DFT results

With GGA-PBEsol, we obtain for Cd4 S3 Se1 (Cm) (remark: without LO-TO splitting) a top zone-centre optical mode of 287 cm⁻¹.

With SevenNet-l3i5 (machine-learned potential), we obtain for PbRhF6 (R-3) (remark: without LO-TO splitting) a top zone-centre optical mode of 498 cm⁻¹.

Calculations on Ag2 Be1 Sn1 Te4 (I$\bar{4}$2m) (shear strain of +0.75% between the [100] and [001] directions) with PET-OMAD-S (machine-learned potential) (remark: without LO-TO splitting) yield a top zone-centre optical mode of 457 cm⁻¹.

With GGA-PBEsol, we obtain for Rh1 Ru1 Ta1 (P6$_{3}$/mmc) (remark: without LO-TO splitting) a top zone-centre optical mode of 250 cm⁻¹.

With PET-MAD-S 1.6 (machine-learned potential), we obtain for Al1 C2 Hf1 (P4/mmm) (-1.2% strain applied along the [001] axis) (remark: without LO-TO splitting) a top zone-centre optical mode of 747 cm⁻¹.

With MACE-MPA-0 (machine-learned potential), we obtain for In1 Li1 S2 (R$\bar{3}$m) (remark: without LO-TO splitting) a top zone-centre optical mode of 288 cm⁻¹. Experiment gives In1 Li1 S2 (Pna21) a highest zone-centre phonon of 400.4 cm⁻¹ (single crystal, polarized infrared reflectivity fit).

Calculations on Ag1 Ga1 Ge1 Se4 (I$\bar{4}$) with GGA-PBEsol (remark: without LO-TO splitting) yield a top zone-centre optical mode of 273 cm⁻¹.

Calculations on Au2 Sn1 Te4 Zn1 (I$\bar{4}$2m) with GGA-PBEsol (remark: without LO-TO splitting) yield a top zone-centre optical mode of 180 cm⁻¹.